Computed values

Ba4Ru3O10 (space group Cmce, #64) by PBEsol -> spin contribution to the Ru magnetic moment 0.66 μB [experiment: ordered moment = 1 μB (for Ru, neutron powder diffraction)]
layered perovskite Sr2RuO4 (space group I4/mmm, #139) by r2SCANh -> spin contribution to the Ru magnetic moment 0.98 μB